We ran rev-vdW-DF2 on Ba2AgAuO4 in C2/m, #12 and found that its atomic volume is 19 Å3/atom.
When Al2In2AsBi3 in Pmm2, #25 is calculated with N12, the atomic volume is 32 Å3/atom.
We ran SevenNet-0+D3(BJ) (machine-learned potential) on CsKH2Br4 in I422 and found that its atomic volume is 32 Å3/atom.
When B3P2Sb in P3m1, #156 is calculated with r2SCAN meta-GGA, the atomic volume is 14 Å3/atom.
When LiCuGa2SeS3 in P1, #1 is calculated with SevenNet-0 (machine-learned potential), the atomic volume is 20 Å3/atom.
We ran HSE06 hybrid DFT on Cu3P in Pm-3m, #221 and found that its atomic volume is 21 Å3/atom. As measured, Cu3P (P63cm) has a volume of 12.61 Å³/atom (diffraction).
When Li2CN2 in I4/mmm, #139 is calculated with DFT (PBEsol), the atomic volume is 12 Å3/atom. Measurements on Li2CN2 (I4/mmm) find a volume of 11.78 Å³/atom (diffraction).
When ordered Cd0.8Mg0.2Te in R-3m, #166 is calculated with PET-OMAD-S (machine-learned potential), the atomic volume is 27 Å3/atom.
We ran CHGNet 0.3.0 (machine-learned potential) on In4N2PSb in P3m1, #156 (remark: doubtful: it relaxed to a cell whose proportions differ from the given one's by over 8%) and found that its atomic volume is 22 Å3/atom.
When α-N in Pa-3 (at 1.5 GPa) is calculated with rVV10, the atomic volume is 17 Å3/atom.
We ran BLYP+D3(BJ) on hexagonal HgO and found that its atomic volume is 17 Å3/atom. As measured, HgO (Imm2) has a volume of 16.13 Å³/atom (diffraction).
We ran rVV10 on Pd2InF8 in C2/m, #12 and found that its atomic volume is 14 Å3/atom.
We ran r2SCAN-L on B4 MgSe (+2.4% biaxial strain in the (11-20) plane) and found that its atomic volume is 27 Å3/atom.
When BaRhAs2 in R-3m, #166 is calculated with DFT (PBEsol), the atomic volume is 22 Å3/atom.
We ran HSE06+D3(BJ) on 1T-TiTe2 in P-3m1, #164 and found that its atomic volume is 24 Å3/atom. Experiment gives TiTe2 (P-3m1) a volume of 26.76 Å³/atom (diffraction).
We ran r2SCAN+rVV10 on ZnSn2 in Fm-3m, #225 and found that its atomic volume is 25 Å3/atom.
When WRuAl in P3_112, #151 is calculated with HISS+SOC, the atomic volume is 14 Å3/atom.
When Zr3Ge3Ta2C2 in Fmmm, #69 is calculated with DFT (PBEsol), the atomic volume is 16 Å3/atom.
We ran HISS on Cd3Hg2SeTe4 in R3m, #160 (-1.6% biaxial strain in the (10-10) plane) and found that its atomic volume is 33 Å3/atom.
We ran r2SCAN meta-GGA on ScGaIn2S6 in Pm and found that its atomic volume is 25 Å3/atom.
When Pb2Be4S3Se3 in P3m1, #156 is calculated with HSE06 hybrid DFT, the atomic volume is 21 Å3/atom.
When LiAgPbF6 in P312 is calculated with r2SCAN meta-GGA, the atomic volume is 14 Å3/atom.
We ran rev-vdW-DF2 on GeTe in Cmcm and found that its atomic volume is 31 Å3/atom. In experiments on GeTe (Fm-3m), the volume is 27.27 Å³/atom (diffraction).
When Ca3SeSi3 in Cmmm is calculated with vdW-DF-C09, the atomic volume is 30 Å3/atom.